cubic Co2InGe (2 1 0) surface (space group #225) by DFT-r2SCAN → γ_surf 0.80 J/m2
nickeline (nickel arsenide) (space group #194) by DFT-r2SCAN (remark: another defect is cheaper) → formation energy of the most stable exchange antisite pair 3.48 eV
orthorhombic Gd3Hg5 (1 1 1) surface (space group #63) by RPBE → DFT-RPBE adsorption energy E_ads of N -1.87 eV
trigonal CaCrTeO6 (space group #163) by r²SCAN+rVV10 → maximum on-site magnetic moment 1.63 Bohr magnetons, saturation magnetization 0.00 T, magnetic energy difference ΔE = E_other − E_FM (lowest-energy other order) -1 meV per magnetic atom
orthorhombic Lu2ZrO5 (space group #63), start: r²SCAN by G0W0 from r²SCAN → smallest vertical quasi-particle gap at the G₀W₀ level with an r²SCAN reference 6.47 eV, r2SCAN-based G0W0 direct–fundamental gap difference 0.24 eV
monoclinic RbYMnWO6 (space group #4) by r²SCAN+U → magnetization M 0.00 μB per atom
tetragonal RuTaO4 (space group #109), share: 10 by HSE06 with 10% exact exchange → HSE06 band gap with 10% exact exchange 0.00 eV
cubic Ti2MoAu (1 1 0) surface (space group #225), slab: large by DFT-r2SCAN → hydrogen adsorption energy calculated with the r²SCAN functional -1.15 eV, *OH adsorption energy ΔE from r2SCAN -2.242 eV, r²SCAN adsorption energy difference ΔE_H − ΔE_OH 1.09 eV
Fe3Pt7 (space group C2/m) by DFT-r2SCAN → shear elastic modulus 73 GPa, modulus of elasticity in tension 199 GPa
tetragonal Hg3ZnS4 (space group #121), start: HSE06 by G0W0 from HSE06 → min. E_g^dir (G0W0, HSE06 start) 1.30 eV, G0W0 offset of the lowest direct gap above the band gap (HSE06 starting point) 0.00 eV
trigonal Ti2SnO6 (21-31) surface (space group #162) by r²SCAN+rVV10 → γ_surf 1.38 J/m2
zircon-type NbBO4 by DFT-HSE06 → ΔE_f -2.67 eV per atom
rhombohedral YBiTe3 (space group #160) by HSE06+D3 → V/N 32.0 Å3/atom
trigonal Bi4As2Se3 (space group #164), H_i defect by a hydrogen-like model (on r²SCAN+rVV10's band mass) (remark: a hydrogen-like estimate) → donor ionisation energy E_C − E_D calculated with HSE06 0.00 eV, deepest defect energy level above the VBM or below the CBM, whichever is closer (DFT-HSE06) 0.00 eV
orthorhombic ScAl3N4 (space group #38) by DFT-r2SCAN → equilibrium crystal shape (ECS) flatness 1.01, ECS sphericity 0.90
thortveitite-type scandium pyrogermanate (space group #12) by DFT-r2SCAN → magnetization M 0.00 μB per atom
tetragonal Rh2ZnGa (space group #123) by DFT-r2SCAN → mean formation energy of a set of vacancies 1.55 eV
W (space group Pm-3n), dilute Cu solute by DFT-r2SCAN → dissolution energy of copper 1.18 eV, ΔH_sol(Cu) at saturation 1.18 eV, change in supercell volume due to one Cu atom -4.9 Å^3, solution enthalpy difference (at saturation minus from the element) 0.00 eV
orthorhombic CaHfO3 (space group Pnma) by G0W0 from r²SCAN (with r²SCAN's spin-orbit coupling added) → calculated G0W0+SOC direct band gap 6.81 eV, calculated E_g,dir − E_g (G0W0+SOC) 0.00 eV
pyrochlore lanthanum hafnate, Co_i defect by the study of a defect (r²SCAN, against HSE06's band edges) → mid-gap defect formation energy in the most favourable chemical-potential limit 2.41 eV, formation energy of the interstitial with the Fermi level at midgap, referenced to the pure element 2.41 eV
orthorhombic Mn2Pt5Al (space group #65) by DFT-r2SCAN → ΔE_f -0.77 eV per atom
rhombohedral Bi2CuFeO6 (space group #146) by r²SCAN+U → calculated density 8.70 g cm⁻³
magnesium aluminate spinel by r²SCAN+rVV10 → shear elastic modulus 107 GPa, modulus of elasticity in tension 272 GPa [lab value: shear modulus = 107.8 GPa (293 K, resonant sphere technique), Young's modulus = 238 GPa (ceramic)]
wurtzite ZnO (space group P63mc), interstitial Na by a hydrogen-like model (on r²SCAN's band mass) (remark: a hydrogen-like estimate) → donor ionization energy 0.03 eV, ionisation energy of the defect's deepest level with respect to the closer band edge 0.03 eV
orthorhombic Fe2Ni (0 1 0) surface (space group #63) by DFT-r2SCAN → WF 4.59 eV
orthorhombic ErCu6Al6 (space group #71) by DFT-r2SCAN → bulk modulus 126 GPa
hexagonal Nd6OsTe2 (21-30) surface (space group #189) by DFT-r2SCAN → γ_surf 0.72 J/m2
orthorhombic Ca2Rh3P3 (space group #71) by DFT-r2SCAN → ΔE_f -1.09 eV per atom
MgZr3Pd12 (space group P4/mmm) by DFT-r2SCAN → elongation of the Wulff polyhedron 1, equilibrium crystal shape (ECS) flatness 1.22, average surface energy of the equilibrium crystal shape 1.769 J/m2, formation energy of a 5-nanometer particle -0.552 eV per atom, ECS sphericity 0.93
orthorhombic ScVO3 (space group #73) by r²SCAN+U → ΔE_f -3.22 eV per atom
monoclinic Mg2CdSe3 (space group #9) by the study of doping limits (r²SCAN, against HSE06's band edges) → lowest Fermi level attainable by p-type doping, referenced to the VBM 0.24 eV, n-type doping limit below the conduction band minimum -0.40 eV, max(n-type doping limit below CBM, p-type doping limit above VBM) 0.24 eV
LaHf3N5 (space group Cmcm) by r²SCANh → magnetization M 0.00 μB per atom